DFT results

Compound, Space group, Case, Theory, Remark, Result, experiment
K₂PdO₂, "Immm, No. 71", -, GGA-PBEsol, -, compression modulus 57 GPa, -
GaAl₂B₂N₅, "R3m, No. 160", -, r²SCAN, -, computed E_g^dir 3.908 eV, -
ZrSiO₄, "F4̄3m, No. 216", -, GW (G0W0 from PBE), -, computed E_gap 6.90 eV, ZrSiO4 (phase not stated): band gap = 6.5 eV
CoNiSi₂, "P2₁, No. 4", -, LDA, -, electronic DOS in a window of about ±0.2 eV centered on the Fermi energy 0.401 states/eV per atom, -
perovskite Ti₃AlC, -, -, r²SCAN, -, atomic volume 14.5 A^3/atom, -
Fe₃AlC, "Pm3̄m, No. 221", lattice fixed to that of Ti₃AlC, GGA-PBEsol, -, min. optical phonon freq. at Γ (imag. as negative) 107.8 cm⁻¹, -
W₄S₇Te, "P3m1, No. 156", uniaxial strain ∥ [112̄0]: +3%, PET-OMAD-S+D3(BJ) (machine-learned potential), -, E(ε) − E(0) 10.26 meV per atom; longitudinal stress in uniaxial tension (+) or compression (−) 6.236 GPa, -
Hg₂SnS₃, "P3̄m1, No. 164", -, PET-OMat-S (machine-learned potential), -, min. optical phonon freq. at Γ (imag. as negative) -65.88 cm⁻¹, -
Zr₂GeSiO₈, "P4̄m2, No. 115", under biaxial strain of +3% in the (100) plane, LDA, doubtful, orientationally averaged effective hole mass (harmonic average) 2.165 m_e, -
HfZrCo6B, P4mm, -1.2% biaxial strain in the (100) plane, GGA-PBE, -, "electronic DOS in a window of about ±0.2 eV centered on the Fermi energy 0.684 states/eV per atom; spin polarization around the Fermi energy -60.65 %; largest atomic spin magnetic moment 0.756 Bohr magnetons; E(ε) − E(0) 3.895 meV per atom; average in-plane normal stress (+ tensile, − compressive) -4.423 GPa", -
HfCo₂PdSi₄, "Pm, No. 6", "ε_biax = -2.25% in the (010) plane, all other strains zero", r²SCAN, -, "electronic DOS in a window of about ±0.2 eV centered on the Fermi energy 0.392 states/eV per atom; E(ε) − E(0) 18.95 meV per atom; average in-plane normal stress (+ tensile, − compressive) -10.39 GPa", -
GaAlSb₂, "P3m1, No. 156", -, r2SCAN+D4, -, atomic volume 28.9 A^3/atom, -
Sc₆GaN₇, "Immm, No. 71", under biaxial strain of -1% in the (100) plane, GGA-PBEsol, -, maximum first-shell bond length around nitrogen 2.228 Å; out-of-plane strain ε_⊥ for the (100) orientation 0.487 %, -
alpha-CsPbI3, Pm-3m, at 1 GPa, GGA-PBEsol, -, cell length a 6.155 Å; mass density 5.133 g/cm³; mean NN distance 3.332 Å; shortest Pb–neighbor distance in the first coordination shell 3.078 Å; maximum first-shell bond length around lead 3.078 Å; relative change in volume ΔV/V_0 -5.017 %, "CsPbI3 (cubic perovskite, Pm-3m) at ambient pressure: a = 6.289 Å"
YScO₃, "Pm3̄m, No. 221", -, r²SCAN, -, atomic volume 12.7 A^3/atom, -
CoAgAl₂, "P4/mmm, No. 123", -, GGA-PBE, -, magnetic moment 0.14 μB per atom, -
Ba, "Im3̄m, No. 229", -, SCAN, -, atomic volume 64.7 A^3/atom, "volume = 62.50 Å³/atom (5 K, diffraction)"
beta-Ge3N4, P63/m, -, MS2, doubtful: it includes the strain energy of another functional's geometry, formation enthalpy -0.07 eV/atom, Ge3N4 (phase not stated): formation enthalpy = -65.3 kJ/mol (298 K)
TaNb4N5, P-6m2, -, MACE-MPA-0 (machine-learned potential), -, elastic stiffness c44 131.7 GPa; Poisson's ratio from the Hill-averaged bulk and shear moduli 0.312; longitudinal acoustic velocity (polycrystalline average) 8.217 km/s; transverse sound velocity v_t of the polycrystalline aggregate 4.299 km/s; θ_D^el 645.5 K, -
In₂CTe, "R3m, No. 160", under biaxial strain of -2% in the (0001) plane, GGA-PBEsol, -, out-of-plane strain ε_⊥ for the (0001) orientation 0.970 %, -
BN, "Fmm2, No. 42", -, r2SCAN+rVV10, without LO-TO splitting, highest optical phonon frequency at Γ 1373 cm⁻¹, "BN (hexagonal, AA' stacking, P63/mmc): highest zone-centre phonon = 1366 cm⁻¹ (Raman spectroscopy)"
LiAuCuAl, "F4̄3m, No. 216", -, PET-OMat-S (machine-learned potential), -, formation enthalpy -0.33 eV/atom, -
Nb2WMoSe8, Pmm2, -2.25% uniaxial strain along [001], GFN1-xTB (tight binding), -, atomic volume 18.1 A^3/atom, -
VNbO4, Cmmm, -, LDA, -, magnetic moment 0.28 μB per atom, -
Hf₂Sn₂S₇Te, "Cm, No. 8", -, PET-OMAD-S (machine-learned potential), -, compression modulus 38 GPa, -
PbSnO₂, "Cmc2₁, No. 36", P = 3 GPa, rVV10, "doubtful: the k-points may have missed a band edge, or a crossing of bands", electron effective mass m* 0.24 m_e, -
Mg3Ag2Te4, P-43m, -, LAK, -, min. optical phonon freq. at Γ (imag. as negative) 58.03 cm⁻¹, -
SnSiGe₂, "R3m, No. 160", under biaxial strain of -0.8% in the (0001) plane, MACE-MPA-0 (machine-learned potential), -, "E(ε) − E(0) 1.200 meV per atom; average in-plane normal stress (+ tensile, − compressive) -0.962 GPa", -
CdZn₅O₆, "P3m1, No. 156", -, MACE-MPA-0 (machine-learned potential), -, formation enthalpy -1.48 eV/atom, -
RuCo₃Si₈, "C2/m, No. 12", P = 6 GPa, AM05, -, electronic DOS in a window of about ±0.4 eV centered on the Fermi energy 0.386 states/eV per atom, -
HfZrTiN₃, "C2/m, No. 12", under biaxial strain of -0.5% in the (001) plane, GGA-PBEsol, -, computed E_gap 0.00 eV, -
Sc₂InGaO₆, "R3, No. 146", under biaxial strain of +1% in the (0001) plane, HSE, -, computed E_g^dir 4.556 eV, -